DFT results

| crystal | symmetry | case | functional | remark | top zone-centre optical mode [cm^-1] | lab value |
|---|---|---|---|---|---|---|
| ordered In0.75Al0.25P0.5As0.5 | P3m1 | uniaxial [1-100] strain of -1.5% | HSE06 | without LO-TO splitting | 382 | - |
| Ag3BiTe4 | I4/mmm | - | HSE06 | without LO-TO splitting | 110 | - |
| double perovskite Sr2AlTaO6 | Fm-3m | - | r2SCAN+D3(BJ) | without LO-TO splitting | 879 | - |
| ordered KTe0.5S1.5 | Cc | - | PBEsol | without LO-TO splitting | 351 | KTe0.5S1.5 (P21/c): highest zone-centre phonon 371 cm⁻¹ (far-infrared spectroscopy) |
| Ti4Ag | I4/mmm | - | EAM (force field) | without LO-TO splitting | 270 | - |
| BaAuInGe2 | I4mm | - | HSE06 | without LO-TO splitting | 169 | - |
| La2HfZrO7 | Cm | pressure: 15 GPa | r²SCAN | without LO-TO splitting | 704 | - |
| alpha-silver gallate | - | +1.5% shear, axes [11-20] and [0001] | PBEsol | without LO-TO splitting | 653 | unstrained AgGaO2 (3-layer polytype, R-3m): highest zone-centre phonon 674 cm⁻¹ (powder, Raman) |
| Ti4Ni4In2BiSb | I-4 | - | PBEsol | without LO-TO splitting | 263 | - |
| GaSb2BAs4 | P3m1 | - | PBEsol | without LO-TO splitting | 558 | - |
| BaZrAs2 | P6_3/mmc | - | PBEsol | without LO-TO splitting | 224 | - |
| Co4AlIn2Ge | Pmmm | (001) in-plane biaxial strain of +3% | r²SCAN | without LO-TO splitting | 278 | - |